Computed values

FeSr3N3 in P6_3/m, No. 176 was studied in DFT (PBEsol), where its DOS near EF (about ±0.4 eV) equals 0.281 states/eV per atom and its highest spin magnetic moment among all atomic sites equals 1.555 μ_B.
1T-TiSe2 in P-3m1, No. 164 (at 6 GPa) was studied in GFN1-xTB (tight binding) (remark: doubtful: it relaxed to a cell whose proportions differ from the given one's by over 8%), where its volume equals 17.8 A^3/atom. Experiment gives TiSe2 (P-3m1) at ambient pressure a volume of 21.60 Å³/atom (diffraction).
Within r2SCAN meta-GGA, AlB2 in P6/mmm, No. 191 (-3% biaxial strain in the (0001) plane) is found to have a DOS near EF (about ±0.2 eV) of 0.118 states/eV per atom, a total energy per atom referenced to zero strain of 34.18 meV atom⁻¹ and a mean in-plane stress (negative in compression) of -22.39 GPa.
TiTa5C6 in Cmmm, No. 65 (-1.5% uniaxial strain along [100]) was studied in PET-MAD-S 1.6 (machine-learned potential), where its volume equals 10.8 A^3/atom.
Al2Te3 in P-3m1, No. 164 (+2.4% uniaxial strain along [11-20], other dimensions held) was studied in DFT-LDA, where its DOS near EF (about ±0.2 eV) equals 0.333 states/eV per atom.
Ga3AlO6 in R3 (+1% biaxial strain in the (0001) plane) was studied in DFT (PBE), where its computed direct band gap equals 3.055 eV. In experiments on Al0.5Ga1.5O3 (alloy, monoclinic beta, C2/m), the band gap is 5.15 eV (film, XPS energy loss onset).
Within RPBE, CaHfH6 in C2/m is found to have a volume of 8.3 A^3/atom.
Within DFT (PBEsol), Zn3CdS3Se in R3m, No. 160 (-1.5% uniaxial strain along [0001]) is found to have a ⟨ε⊥⟩ of 0.402 %.
NiCo2HfSi4 in Pm, No. 6 was studied in PET-OMat-S (machine-learned potential), where its volume equals 13.2 A^3/atom.
TaCrO4 in I4_1md, No. 109 (spins ferromagnetic) was studied in mBJ, where its highest spin magnetic moment among all atomic sites equals 2.752 μ_B.
Ti2Si in R-3m, No. 166 was studied in DFT-LDA, where its DOS near EF (about ±0.2 eV) equals 0.511 states/eV per atom.
AlTlSb2 in P-4m2, No. 115 (+4.5% shear strain between [100] and [001]) was studied in DFT (PBEsol), where its min. optical phonon freq. at Γ (imag. as negative) equals 33.22 cm⁻¹.
TiSiO4 in Cmmm, No. 65 (+3% biaxial strain in the (001) plane, other dimensions held) was studied in rigid-ion Morse (force field), where its min. optical phonon freq. at Γ (imag. as negative) equals -78.26 cm⁻¹.
Within r2SCAN meta-GGA, fcc Fe in Fm-3m (remark: doubtful) is found to have a net spin moment of 2.67 μB per atom. When Fe (fcc, Fm-3m) is measured, the saturation moment per atom is 2.5 μB (film, metastable fcc, epitaxial, high-spin, lattice constant 3.65 A).
Within EAM (force field), Fe4Co5Ni in Cmmm is found to have a volume of 11.3 A^3/atom.
Nb4C3Si MAX phase (-3% uniaxial strain along [0001], other dimensions held) was studied in DFT (PBEsol), where its stress along the uniaxial loading direction (positive for tension) equals -11.96 GPa.